crystal, symmetry, functional, result, observed
calcium metaantimonate, #60, HSE06, computed minimum direct energy gap 2.60 eV; theoretical density 5.52 g/cm³; energy above the convex hull of competing phases 146 meV atom⁻¹, -
AgNaF4, #140, HSE06, computed minimum direct energy gap 3.52 eV, -
AgSrP, #194, HSE06, computed minimum direct energy gap 0.96 eV, -
Na3Ca4P3O15Te, #173, HSE06, computed minimum direct energy gap 6.26 eV, -
CdAg4Ge2S7, #9, HSE06, computed minimum direct energy gap 1.92 eV; computed E_g^SOC 1.84 eV, -
HgMgSi2As4, #82, HSE06, computed minimum direct energy gap 1.55 eV, -
alpha-AgGaO2, R-3m, HSE06, computed minimum direct energy gap 3.42 eV, AgGaO2 (Pna21): band gap = 2.19 eV (powder)
Sc2CaF8, #121, HSE06, computed minimum direct energy gap 9.06 eV, -